DFT results

| formula | space group | case | functional | result | measured |
|---|---|---|---|---|---|
| CsBi | P21/c, #14 | shear strain of +6.75% between the [001] and [010] directions | PBE | mean distance to the nearest neighbour 3.485 Å; shortest distance from Bi to its first shell of neighbours 3.066 Å; longest distance from Bi to its first shell of neighbours 3.114 Å | - |
| SnSi3C4 | P-43m, #215 | uniaxially strained by -1% along [111] | GW (G₀W₀@PBE) | calculated band gap 2.42 eV | - |
| CrFeCl4 | Cm | +2.4% biaxial strain in the (001) plane, other dimensions held | rev-vdW-DF2 | density of states within about 0.2 eV of the Fermi level 0.676 states/eV per atom; spin polarisation near the Fermi level -51.78 %; largest spin moment on one atom 3.613 μB; energy relative to the unstrained cell 5.780 meV/atom; mean in-plane stress, positive in tension 1.936 GPa | - |
| orthorhombic SiSe2 | - | - | PBE+D3(BJ) | calculated smallest direct gap 1.763 eV | - |
| ZnGeO2 | P4mm, #99 | at the lattice parameters of SnGeO2 | LDA | calculated band gap 1.16 eV | - |
| Sb2SeTe2 | - | sheet, +0.8% biaxial strain in its plane | r2SCAN | calculated smallest direct gap 0.970 eV | - |
| Sb | Im-3m, #229 | - | PBEsol | volume 25.9 Å³/atom | Sb (R-3m): volume 29.99 Å³/atom (78 K, diffraction) |
| tetragonal Ruddlesden-Popper Sr3Hf2O7 | I4/mmm | -2% uniaxial strain along [110] | PBEsol | mean transverse strain 0.592 % | - |
| HfSSe | P3m1, #156 | - | GW (G₀W₀@PBE) | calculated smallest direct gap 2.437 eV | - |
| cubic SrF2 | Fm-3m, #225 | - | PBEsol+D3(BJ) | calculated band gap 7.09 eV | - |
| LiBiTe2 | R3m, #160 | at the lattice parameters of LiInTe2 | PBEsol | mean distance to the nearest neighbour 2.775 Å; mean distance from the Bi site to its 4 nearest neighbours 3.020 Å | - |
| BaSrTi2O6 | P4mm, #99 | biaxially strained by +1% in the (110) plane | PBEsol | lattice constant a 3.938 Å; lattice constant c 8.024 Å; density 5.562 g/cm³; mean distance to the nearest neighbour 2.073 Å; shortest distance from O to its first shell of neighbours 1.823 Å; longest distance from O to its first shell of neighbours 2.091 Å | - |